Computed values

formula  symmetry  system  functional  result  lab value
Li2Mg2Te3 (lithium magnesium telluride)  R-3m  -  r2SCAN+rVV10  cell volume per atom 28.6 Å^3/atom  -
Ba2Ge5Si3O18  P-6  -  r2SCAN+rVV10  B_0 128 GPa  -
Na2ZnSiS4  Pc  -  a learned potential, harmonic, on a structure that the potential relaxed and DFT didn't  wavenumber of the lowest-lying q = 0 optical phonon computed with an ML potential (negative for an unstable mode) 64 1/cm; maximum phonon frequency at Γ from a machine-learned interatomic potential (no NAC) 569 1/cm; lowest phonon frequency at cell-doubling wavevectors from a machine-learning potential (negative if imaginary) -29 1/cm; largest imaginary phonon frequency from a machine-learning potential (given as negative, 0 if none) -29 1/cm; highest phonon wavenumber calculated with a machine-learning force field 584 1/cm  -
Pd5TlAs (palladium thallium arsenide)  P4/mmm  -  r²SCAN  ħω_p (minimum over directions) 2.99 eV; ħω_p (largest principal component) 3.50 eV; √⟨v_F²⟩ 6.51 10⁵ m/s; product of bulk resistivity and electron mean free path 34.0 10⁻¹⁶ Ω m²; ρλ along the best axis 26.2 10⁻¹⁶ Ω m²; highest ρλ among the transport axes 40.0 10⁻¹⁶ Ω m²  -
BaCu2 intermetallic  P6/mmm  -  r²SCAN  solar absorptance of a flat surface 45 %; localized surface plasmon resonance quality factor −ε_1/ε_2 at 633 nm 0.35; reflectivity R(λ = 633 nm) 53 %; daylight transmission through a film of thickness 10 nm 36 %  -
MgCu2CdSb2 (magnesium copper cadmium antimonide)  P-4m2  -  r²SCAN  formation energy -0.18 eV/atom  -
SrGaSi (strontium gallium silicide)  P-6m2  -  r²SCAN  cell volume per atom 23.9 Å^3/atom  -
Mg2RhPt intermetallic  Fm-3m  -  GGA-PBEsol  net magnetization 0.00 Bohr magnetons per atom  -
Ag2GeWO6  R-3  -  TASK  calculated energy difference ΔE_g between the smallest direct and fundamental band gaps in TASK 0.04 eV  -
ZrAsTe  P4/nmm  -  r2SCAN+rVV10  density ρ 6.78 g/cm3; energy relative to the most stable decomposition products 42 meV atom⁻¹; crystal binding energy relative to isolated atoms 4.84 eV/atom; density of states at the Fermi level 0.26 per eV per atom  -
LaIr3Zn2 intermetallic  P6/mmm  -  r²SCAN  density ρ 13.46 g/cm3; energy relative to the most stable decomposition products 37 meV atom⁻¹; crystal binding energy relative to isolated atoms 5.22 eV/atom; density of states at the Fermi level 0.64 per eV per atom  -
SrNiCuGe (strontium nickel copper germanide)  R3m  wavelength: 633, thickness: 10  PBEsol, from the optical spectrum  ω_p,intra 4.91 eV  -
wolframite InTaO4  P2/c  -  r²SCAN  cell volume per atom 12.1 Å^3/atom  volume = 11.98 Å³/atom (diffraction)
LiInI (lithium indium iodide)  P-1  wavelength: 633, thickness: 10  r2SCAN, for the best-conducting or the mean polarisation  lowest plasmon energy for the most conductive or the average polarisation 3.78 eV  -
anyuiite (AuPb2)  -  -  anisotropic Eliashberg theory in PBEsol  anisotropic Eliashberg T_c 1.0 K  superconducting temperature = 3.15 K
RaNbVN4 (radium niobium vanadium nitride)  I4mm  -  r²SCAN  net magnetization 0.00 Bohr magnetons per atom  -
K2TlCl3 (potassium thallium chloride)  C2/m  -  r2SCAN+rVV10  cell volume per atom 26.5 Å^3/atom  -
Y3Sc6Tl2PbC3  P4/mmm  -  r²SCAN  formation energy -0.71 eV/atom  -
Y2In  P63/mmc  -  r2SCAN, from the optical spectrum  ω_p,intra 2.66 eV  -
Li6AuZn  Fm-3m  -  a learned potential, at 300 K with vibrations, on a structure that the potential relaxed and DFT didn't  V(300 K) from an ML potential including phonons 16.57 Å^3/atom  -
SrPtAs (strontium platinum arsenide)  P6_3/mmc  -  phonons alone in r2SCAN, at 300 K  electron mean free path λ at 300 K (r2SCAN) 3.2 nm  -
LiCeCu2P2 (lithium cerium copper phosphide)  P-3m1  -  r²SCAN  density ρ 5.96 g/cm3; crystal binding energy relative to isolated atoms 4.23 eV/atom  -
Pb2(SeO3)F2  Cm  -  HSE06  calculated min. direct gap 4.52 eV  -
Cs2HfI6  Fm-3m  -  r2SCAN+rVV10  formation energy -1.46 eV/atom  -
RhIn2 intermetallic  Fm-3m  -  GGA-PBEsol  smallest principal value of the phonon-limited resistivity tensor at 300 K 7.62 micro-ohm cm; electrical resistivity anisotropy ratio (max/min) 1.00; phonon contribution to the electrical resistivity at 77 K (Ziman formula) 1.48 micro-ohm cm; temperature coefficient of the phonon-limited resistivity at 300 K 0.35 % per K; electron momentum relaxation time at 300 K (Drude model) 12.6 fs; plasma frequency (PBEsol) 7.15 eV  -
Na2BaSbH  P4/mmm  -  r2SCAN+rVV10  mean effective mass m* of the heavier charge carrier 0.41 m₀; electron–hole directional contrast 12.2  -
TiGeTe6  C2/m  -  r2SCAN+D4  CBM effective mass 0.29 m₀  -
KCu2Si (potassium copper silicide)  R-3m  -  r²SCAN  formation energy -0.08 eV/atom  -
YBrCl6  C2/c  -  r2SCAN+rVV10  formation energy -1.35 eV/atom  -
KTl2ScCl6 (potassium thallium scandium chloride)  Fm-3m  -  r²SCAN  CBM effective mass 1.24 m₀  -
Ba2NiPdH6  Fm-3m  -  r²SCAN  cell volume per atom 12.1 Å^3/atom  -
RbHgCrO4 (rubidium mercury chromium oxide)  C2/m  -  r2SCAN+rVV10  density ρ 5.60 g/cm3; energy relative to the most stable decomposition products 6 meV atom⁻¹; crystal binding energy relative to isolated atoms 4.10 eV/atom  -